DFT results

formula	symmetry	experiment	theory	atomic volume [Å^3/atom]
AlGaGe2S6	P312, trigonal	-	HSE06+D3	20.7
CsKMg2As2	P4mm, tetragonal	-	r2SCAN	29.5
LaLu3Al4O12	Im-3m	-	r2SCAN	10.0
In3GaAl4As8	Pm, monoclinic	-	PBEsol	24.8
NaAlPb2O6	R3, rhombohedral	-	LDA	12.0
anatase titania	-	volume 11.17 Å³/atom (diffraction)	PBEsol	11.3
CoNiAl3	P3m1	-	PBEsol	13.4
BaNiF6 (barium hexafluoronickelate(IV))	R-3m, rhombohedral	-	SevenNet-0+D3(BJ) (machine-learned potential)	13.8
Ca3Ag6SnSi5	Fmm2, orthorhombic	-	r2SCAN	20.0
FeSb2 (iron diantimonide)	Pnnm, orthorhombic	volume 20.32 Å³/atom (diffraction)	MACE-MPA-0 (machine-learned potential)	20.2
Zn4Cd2SnO8	I4/mmm, tetragonal	-	AM05	11.9
Ni6Cu5Al	Immm, orthorhombic	-	r2SCAN	11.0
Zr3Hf2TiGe2P	Amm2, orthorhombic	-	PET-OMAD-S (machine-learned potential)	18.2
Zr2InN	Cmcm, orthorhombic	-	PET-OMAD-S (machine-learned potential)	16.8
Y2Te3 (yttrium sesquitelluride)	Fddd, orthorhombic	-	r2SCAN	35.4
ScAgZrS4	Imma, orthorhombic	-	PET-OMat-S (machine-learned potential)	22.3